Simulation summary

B2S3 in #36, uniaxially strained by -0.5% along [100] | DFT (PBEsol) | static dielectric constant 8.6
MgZrN2 in R-3m | DFT (PBEsol) | static dielectric constant 47.9
LaSe2 in Immm, +2.25% biaxial strain in the (010) plane, other dimensions held | DFT (PBEsol) (remark: doubtful) | static dielectric constant 17.4
orthorhombic ZrMo2O8, under biaxial strain of +1.6% in the (001) plane | DFT (PBEsol) | static dielectric constant 12.5
Ca2AlTaO6 in #148 | DFT (PBEsol) | static dielectric constant 45.6 [lab value: Ca(Al0.5Ta0.5)O3 (alloy, perovskite, P21/c): static permittivity = 20 (ceramic, microwave frequency)]
AgTaO3 in #12 | r2SCAN meta-GGA | static dielectric constant 16.2 [lab value: AgTaO3 (R3c): static permittivity = 150 (powder, dielectric measurement at 1 MHz)]
PbZn3TeSSe2 in #8 | DFT (PBEsol) | static dielectric constant 14.9
Li2CaSnTe2Se2 in #42 | DFT (PBEsol) (remark: doubtful) | static dielectric constant 18.3
Ba2ScTaO6 in #87, constrained to the Sr2ScTaO6 lattice | DFT (PBEsol) | static dielectric constant 33.7
LuSe2 in #12 | DFT (PBEsol) | static dielectric constant 14.1
LiVF6 in #12 | r2SCAN+D3(BJ) | static dielectric constant 7.2
CaZnOS in #186 | DFT (PBEsol) | static dielectric constant 10.9
Zn2SiO4-III in Pnma, -1% biaxial strain in the (010) plane | DFT (PBEsol) | static dielectric constant 6.9 [lab value: unstrained Zn2SiO4 (willemite, R-3): static permittivity = 6.6 (ceramic, microwave frequency)]
Na2ZnSiSe4 in #121 | r2SCAN meta-GGA | static dielectric constant 13.2
RbAg3Te2 in #164, under biaxial strain of -0.8% in the (0001) plane | r2SCAN+D4 | static dielectric constant 7.1
AgLiIn2Se4 in #82, constrained to the NaLiIn2Se4 lattice | r2SCAN meta-GGA (remark: doubtful) | static dielectric constant 9.8
LaTi2TaO8 in I-4m2 | DFT (PBEsol) | static dielectric constant 20.9
KTaF6 in #166 | r2SCAN meta-GGA | static dielectric constant 6.9
Al2AsSbO8 in #65 | DFT-LDA | static dielectric constant 11.4
SrAl2Te4 in I422, -1.5% biaxial strain in the (001) plane | r2SCAN meta-GGA | static dielectric constant 10.9
LiSrP in P4/nmm | GAM (remark: doubtful) | static dielectric constant 21.2
VRhGe in #216 | DFT (PBEsol) (remark: doubtful) | static dielectric constant 44.9
KVOBr3Cl in #1, under biaxial strain of -0.75% in the (001) plane | r2SCAN meta-GGA (remark: doubtful) | static dielectric constant 7.1
SrAl2SnO6 in R-3 | r2SCAN+D3(BJ) | static dielectric constant 8.8
IrGaS in Pmn21 | DFT (PBEsol) (remark: doubtful) | static dielectric constant 28.1
Co4P4SeS3 in #146, under biaxial strain of +2.4% in the (10-10) plane | r2SCAN meta-GGA | static dielectric constant 21.7
YSc5WO12 in #1 | r2SCAN meta-GGA | static dielectric constant 28.2
MgCd4S5 in #82 | DFT (PBEsol) | static dielectric constant 9.0
Na2LiTlI4 in #65 | r2SCAN+D3(BJ) | static dielectric constant 11.9
ZnGaAlS2O2 in C2 | r2SCAN+D3(BJ) | static dielectric constant 7.8
CdSiBr6 in #148 | DFT (PBEsol) (remark: doubtful) | static dielectric constant 16.4
Rb2TiCl6 in #164, constrained to the Cs2TiCl6 lattice | DFT (PBEsol) | static dielectric constant 11.3